DFT results

According to r2SCAN+rVV10, RbTiSe2 (space group R-3m) has a calculated band gap of 0.00 eV.
At the r2SCAN+rVV10 level, Sc4P3Te (space group R-3m) shows a formation energy of -1.67 eV per atom.
According to r2SCAN, the TbNi2Sb2(112) surface (space group P4/nmm) (no spin) has a surface energy of 0.82 J/m².
According to r2SCAN+rVV10, the (211) surface of La2Zr2O7 (space group Fd-3m) (remark: a learned potential puts a cut that couldn't be used 0.40 J/m² lower) has a semilocal electron affinity of 1.20 eV and a semilocal ionisation energy of 5.71 eV.
At the r2SCAN+rVV10 level, AlGeTe3 (space group R-3) shows a shear modulus of 18 GPa and a Young's modulus of 45 GPa.
According to r2SCANh, Mg8Hg4Zn3BeS16 (space group I-4m2) has a calculated band gap of 2.86 eV.
At the r2SCAN level, Fe2Co3Ge (space group Cmmm) shows a net magnetic moment of 1.81 μB per atom.
At the r2SCAN level, CrB-type CaSi shows a volume of 23.7 Å³ per atom. In the lab, it shows a volume of 24.22 Å³/atom (diffraction).